{"compound": "BeY2O4", "space_group": "Pnma, no. 62", "experimental value": "volume 12.98 Å³/atom (diffraction)", "method": "hybrid DFT (HSE06)", "volume [Å³/atom]": 13.0}
{"compound": "rutile SnO2", "space_group": "P42/mnm", "system": "temperature: 1200", "method": "PET-MAD corrected by r2SCAN, by classical dynamics", "mean linear thermal expansion from 300 K to 1200 K in dynamics under a potential corrected by DFT [10⁻⁶/K]": 6.5}
{"compound": "PdSeI", "space_group": "P4_2/mmc, no. 131", "method": "optB86b-vdW", "formation energy [eV/atom]": -0.26}
{"compound": "TaScC2", "space_group": "R-3m, no. 166", "method": "DFT (r2SCAN)", "bulk modulus [GPa]": 244}